Simulation summary

Compound; Symmetry; System; Theory; Remark; Result; experiment
rhombohedral ordered Rb₁.₅KLi₀.₅As; R3̄m; -; DD-RSH-CAM; -; calculated Eg (direct) 1.637 eV; -
RbLiCuAs; P21/m; +3% biaxial strain in the (001) plane, other dimensions held; evGW0@PBEsol; -; calculated Eg (direct) 1.469 eV; -
Nb3VO10; P1; -0.8% biaxial strain in the (001) plane; DFT-HSE06; -; calculated Eg (direct) 3.556 eV; -
monoclinic C₆H₆N₂O₄Se; Cc; lattice fixed to that of C₆H₆N₂O₄S; r2SCANh; -; calculated Eg (direct) 3.656 eV; -
triclinic C₂H₆N₁₀S₂; P1̄; external pressure of 1.5 GPa; rVV10; -; calculated Eg (direct) 2.042 eV; -
trigonal Be1 Cd1 Hg1 Se3; P3m1; under biaxial strain of +1% in the (0001) plane; ωB97X; -; calculated Eg (direct) 5.594 eV; -
triclinic C₂H₁₈CdN₂O₁₂S₂; P1̄; -; DFT (LDA); -; calculated Eg (direct) 4.999 eV; -
orthorhombic Ba1 Ca1 Pb1; Pnma; under biaxial strain of -1% in the (100) plane; DFT-HSE06; -; calculated Eg (direct) 0.719 eV; -
monoclinic Bi3 Sb1 Se1 Te5; Pm; -; GLLB-SC; -; calculated Eg (direct) 0.564 eV; -
trigonal Hg3 S1 Se2; P3m1; lattice fixed to that of Cd₃SSe₂; HSE12; -; calculated Eg (direct) 0.243 eV; -
trigonal ordered Cd₀.₇₅Mg₀.₂₅Se₀.₆₂₅Te₀.₃₇₅; P3m1; -; GAM; -; calculated Eg (direct) 0.263 eV; -
tetragonal Bi4 Hf1 Pt4 Zr2; I4̄2m; strained +1.12% in shear between [100] and [001]; mBEEF; -; calculated Eg (direct) 0.586 eV; -
MgZnSe2; R3m; -; DD-RSH-CAM; -; calculated Eg (direct) 3.602 eV; -
trigonal F6 Hf1 In1 Na1; P312; -; DFT-r2SCAN; -; calculated Eg (direct) 4.531 eV; -
orthorhombic LaYO₃ (lanthanum yttrium oxide); Imma; under biaxial strain of +2% in the (100) plane; DFT-HSE06; -; "calculated Eg (direct) 4.963 eV; hole conductivity effective mass (directional harmonic mean) 1.076 m_0; E_strained − E_unstrained 10.34 meV atom⁻¹; average in-plane stress (tensile positive) 5.300 GPa"; -
W3MoO12; I4mm; -; B3LYP; -; calculated Eg (direct) 1.837 eV; -
tetragonal Ag1 Nb1 O4 Zn1; I4̄; under biaxial strain of +1.5% in the (001) plane; DSH; -; calculated Eg (direct) 6.024 eV; -
rhombohedral B2 O6 Si1 Zn1; R3̄; lattice fixed to that of NiB₂SiO₆; AM05+SOC; -; calculated Eg (direct) 5.536 eV; -
orthorhombic N2 Sc4 Te3; Pnma; uniaxial [100] strain of +3%, laterally clamped; r2SCANh; -; calculated Eg (direct) 1.822 eV; -
In3Al3As4Sb2; Cm; -; DFT-HSE06; -; calculated Eg (direct) 0.638 eV; -
rhombohedral Co1 Si1 Ta1; R3̄m; -; DFT-r2SCAN; -; calculated Eg (direct) 0.292 eV; -
rhombohedral Ge1 K1 P1; R3m; -; DD-r2SCANH; -; calculated Eg (direct) 2.000 eV; -
hexagonal As1 Na1 Zn1; P6₃/mmc; -; DFT-r2SCAN; -; calculated Eg (direct) 1.009 eV; -
cubic Hf1 Pb1 Pd1; F4̄3m; -; DFT-HSE06; -; "calculated Eg (direct) 1.658 eV; modulus of rigidity (Hill average) 56.48 GPa; polycrystalline Young's modulus (Hill) 147.2 GPa; elastic constant C11 184.3 GPa; elastic constant C12 94.98 GPa; elastic constant C44 66.07 GPa"; -
orthorhombic AgCuS (silver copper sulfide); Cmcm; (001)-plane biaxial strain: -3%, cell clamped out of plane; mBJ; -; calculated Eg (direct) 0.478 eV; unstrained AgCuS (room-temperature orthorhombic (beta), Cmc21): band gap = 1.25 eV (powder, 300 K, diffuse reflectance)
monoclinic Au1 Bi2 Cu1 Te6; Cm; ε_[001] = +0.8%, uniaxial; HISS+SOC; doubtful: the gap is so narrow that the bands may be crossed or inverted; calculated Eg (direct) 0.182 eV; -
hexagonal Cl1 Cs1 F2; P6₃/mmc; -; DFT-HSE06; -; "calculated Eg (direct) 5.618 eV; elastic constant C11 17.93 GPa; elastic constant C12 10.28 GPa; elastic constant C13 9.87 GPa; elastic constant C33 15.26 GPa; elastic constant C44 -0.87 GPa"; -
Pb6S5Se; C2/m; -0.8% uniaxial strain along [100]; DFT-r2SCAN; -; calculated Eg (direct) 0.676 eV; -
monoclinic As1 Bi1 O2 Sr2 Te3; Cm; lattice fixed to that of Sr₂BiSbO₂Te₃; DFT-HSE06; -; calculated Eg (direct) 1.493 eV; -
trigonal ordered Cd₀.₇₅Zn₀.₂₅S₀.₇₅Te₀.₂₅; P3m1; external pressure of 4 GPa; r2SCAN0; -; calculated Eg (direct) 1.622 eV; -
triclinic C₁₈H₁₄O₂S₂; P1̄; external pressure of 1 GPa; HSEsol; -; "calculated Eg (direct) 1.552 eV; hole conductivity effective mass (directional harmonic mean) 1.431 m_0"; -
Pb6S2SeTe3; C2/m; +1.5% biaxial strain in the (001) plane; MN12-SX; -; "calculated Eg (direct) 1.356 eV; median photon energy of the optical transitions 3.068 eV"; -